Crystal  Space group  System  experimental value  Method  Remark  Result
Cs2ZrPAs  Immm  -  -  PBEsol  doubtful: it relaxed to a cell whose proportions differ from the given one's by over 8%  average volume per atom 36.2 A^3/atom
LiAsF6  R-3  -  -  PBE+D3  -  average volume per atom 12.0 A^3/atom
SnO2  P-3m1  -  SnO2 (rutile, P42/mnm): band gap 3.7 eV  HSE06  -  calculated band-gap energy 2.96 eV
CrMoO<sub>6</sub>  Pmm2  -  -  PBEsol  -  ρ<sub>calc</sub> 3.682 g/cm³; mean nearest-neighbour (NN) spacing 1.721 Å; lattice parameter a 3.590 Å; b 7.113 Å; c 4.308 Å; ⟨d⟩ from the Cr site to its 5 NNs 1.752 Å
SrCaSn<sub>2</sub>O<sub>6</sub>  Fm-3m  -  -  revTPSS  -  electron effective mass 0.20 m0
Sn<sub>3</sub>NbS<sub>5</sub>Se<sub>3</sub>  P3m1  -  -  rev-vdW-DF2  -  E<sub>form</sub> -0.38 eV atom⁻¹
FeAu<sub>3</sub>  Pm-3m  -  FeAu3 (alloy, Fm-3m): ordered moment 3 μB (for Fe, SQUID magnetometry)  r2SCAN  not the ground state  DOS within ~0.2 eV of E<sub>F</sub> 1.160 states/eV per atom; spin polarization near the Fermi level -75.02 %; maximum site-projected spin moment 3.274 μ_B
In<sub>2</sub>PI  P-6m2  -  -  rev-vdW-DF2  -  E<sub>form</sub> -0.14 eV atom⁻¹
dhcp palladium  -  relaxed from P63/mmc  Pd (Fm-3m): volume 14.75 Å³/atom (diffraction)  GFN1-xTB (tight binding)  -  average volume per atom 15.9 A^3/atom
ScAu<sub>2</sub>FeO<sub>4</sub>  C2/m  (001) plane strained biaxially by +1%, remaining dimensions unchanged  -  PBE  -  maximum site-projected spin moment 3.829 μ_B; E(ε) − E(0) 1.790 meV atom⁻¹; direction-averaged in-plane stress σ<sub>ip</sub> (positive for tension) 2.465 GPa
RbOs<sub>2</sub>S<sub>6</sub>  Fd-3m  -  -  MACE-MPA-0 (machine-learned potential)  -  VRH shear modulus G 25.23 GPa; Young's modulus E in the Hill approximation 66.66 GPa; C<sub>11</sub> 89.72 GPa; C<sub>12</sub> 48.41 GPa; C<sub>44</sub> 28.83 GPa; Poisson's ratio (Hill) 0.321
normal spinel Mg2TiO4  Fd-3m  -  static permittivity 16 (ceramic)  PBE  -  ε(0) 10.3